Q: What does rVV10 give for YAl<sub>2</sub>B<sub>5</sub>N<sub>8</sub> [#156]?
A: The volume is 11.5 Å³ per atom.

Q: What does PBEsol give for BaSnZrTiO<sub>6</sub> [#99] (-1.5% equibiaxial strain in (001))?
A: The hole mass (harmonic mean over directions) is 0.645 m_e, the energy relative to the unstrained cell is 2.705 meV/atom and the mean in-plane stress, positive in tension is -2.137 GPa.

Q: What does PBEsol give for Nb<sub>3</sub>C<sub>2</sub> [#127]?
A: The lowest optical phonon at the zone centre (negative if imaginary) is 128.0 cm⁻¹.

Q: What does v2-sregTM give for CdTa<sub>2</sub>O<sub>6</sub> (cadmium metatantalate) [#12]?
A: The hole mass (harmonic mean over directions) is 1.227 m_e.

Task: estimate the PBEsol result for LiTiPb<sub>2</sub>O<sub>6</sub> [#87].
Answer: volume 11.7 Å³ per atom

Task: estimate the PBEsol result for V3AuN [#221].
Answer: formation energy -0.71 eV per atom

Task: estimate the rMS-RPBEl result for Sn3Ge2Si [P3m1] (+1.5% biaxial strain in the (0001) plane).
Answer: density of states within about 0.4 eV of the Fermi level 0.120 states/eV per atom

Task: estimate the r2SCAN+rVV10 result for In<sub>2</sub>O<sub>3</sub> (diindium trioxide) [#36] (+3% equibiaxial strain in (001)) (remark: doubtful).
Answer: hole mass (harmonic mean over directions) 2.158 m_e

Q: What does r2SCAN-L give for Co3PtNi2 [I41/amd] (+2.4% biaxial strain in the (001) plane)?
A: The density of states within about 0.4 eV of the Fermi level is 0.977 states/eV per atom, the spin polarisation near the Fermi level is -68.16 % and the largest spin moment on one atom is 1.836 μB.

Q: What does PBEsol give for CaAuBi [P63mc] (+3% biaxial strain in the (0001) plane)?
A: The density of states within about 0.2 eV of the Fermi level is 0.156 states/eV per atom, the energy relative to the unstrained cell is 19.03 meV/atom and the mean in-plane stress, positive in tension is 3.775 GPa.

Q: What does rVV10 give for C10H8I2N2Pt [C2/c] (remark: doubtful)?
A: The mean electron effective mass is 2.73 electron masses.

Q: What does WC give for Pd<sub>5</sub>Sn [#12] (remark: doubtful: it includes the strain energy of another functional's geometry)?
A: The formation energy is -0.37 eV per atom.

Q: What does HSE06 give for Mn<sub>3</sub>Pt<sub>5</sub> [#10] (+1% (001) biaxial strain, out-of-plane dimension fixed)?
A: The net magnetic moment is 0.00 μB per atom.

Task: estimate the PET-OMat-S (machine-learned potential) result for Ti<sub>2</sub>Fe<sub>3</sub>Al [#123].
Answer: volume 12.5 Å³ per atom

Q: What does r2SCAN give for ZnSc<sub>4</sub>As<sub>4</sub>S [#160] (-1.5% axial strain along [11-20] at fixed cross-section) (remark: doubtful)?
A: The mean electron effective mass is 3.38 electron masses.

Task: estimate the rVV10 result for CH<sub>4</sub>N<sub>2</sub>O [#18] (under an applied pressure of 0.5 GPa) (remark: doubtful).
Answer: volume 7.8 Å³ per atom

Q: What does vdW-DF-C09 give for IrAsS [#31]?
A: The hole mass (harmonic mean over directions) is 0.445 m_e.

Task: estimate the PBEsol+DMFT result for LuCo2Ni [P4/mmm].
Answer: largest lasting moment of a d shell in the paramagnet 0.818 μB, largest instantaneous moment of a d shell 1.558 μB and mass enhancement of the quasiparticles 2.380

Q: What does N12 give for ordered SnSe<sub>0.25</sub>S<sub>0.75</sub> [#6] (-2.4% equibiaxial strain in (010))?
A: The theoretical band gap is 0.57 eV.
Experimentally, SnSe0.25S0.75 (alloy, orthorhombic, Pnma) has a smallest direct gap of 1.2 eV (film, UV-Vis transmission).

Q: What does HSE06 give for ordered Hf<sub>0.5</sub>Ti<sub>0.5</sub>MoO<sub>5</sub> [#2] (+2.4% axial strain along [001] at fixed cross-section)?
A: The theoretical smallest direct gap is 3.730 eV, the energy relative to the unstrained cell is 7.007 meV/atom and the uniaxial stress, positive in tension is 5.715 GPa.

Q: What does mBJ give for Ti<sub>2</sub>RuNiBi<sub>2</sub> [#122] (using the Zr<sub>2</sub>RuNiBi<sub>2</sub> cell parameters)?
A: The theoretical band gap is 0.36 eV.

Task: estimate the HSE06 result for Cr<sub>2</sub>NiAg [#123] (using the Cr<sub>2</sub>NiCu cell parameters).
Answer: density of states within about 0.4 eV of the Fermi level 0.659 states/eV per atom and largest spin moment on one atom 3.202 μB

Q: What does HISS give for Ni3N [P6322]?
A: The density of states within about 0.2 eV of the Fermi level is 0.308 states/eV per atom.

Q: What does r2SCAN give for YInF<sub>6</sub> [#148]?
A: The formation energy is -3.61 eV per atom.

Q: What does WC give for Mg4PdAg2 [R-3m] (remark: doubtful: it includes the strain energy of another functional's geometry)?
A: The formation energy is -0.33 eV per atom.

Q: What does LDA give for CdHfN<sub>2</sub> [#141]?
A: The mean electron effective mass is 0.23 electron masses.

Task: estimate the N12 result for Hf<sub>2</sub>CN [#12] (under an applied pressure of 4.5 GPa).
Answer: density of states within about 0.2 eV of the Fermi level 0.218 states/eV per atom

Q: What does optPBE-vdW give for Mg<sub>2</sub>Zr<sub>2</sub>Sc [#139]?
A: The volume is 22.8 Å³ per atom.

Q: What does SevenNet-0 (machine-learned potential) give for Ba<sub>4</sub>NiSbO<sub>8</sub> [#65]?
A: The shear modulus (Hill average) is 26.54 GPa, the Young's modulus (Hill average) is 70.73 GPa, the Poisson's ratio (Hill average) is 0.333, the longitudinal speed of sound in a polycrystal is 4.143 km/s, the transverse speed of sound in a polycrystal is 2.075 km/s and the elastic Debye temperature is 272.2 K.

Task: estimate the PBEsol result for MnNi14Sn [P4/mmm].
Answer: net magnetic moment 0.61 μB per atom

Q: What does LDA give for Ru<sub>3</sub>ZnGe<sub>2</sub> [#123] (under an applied pressure of 9 GPa)?
A: The density of states within about 0.2 eV of the Fermi level is 0.701 states/eV per atom.

Q: What does PBEsol give for LaPtAlGe [#63]?
A: The formation energy is -1.05 eV per atom.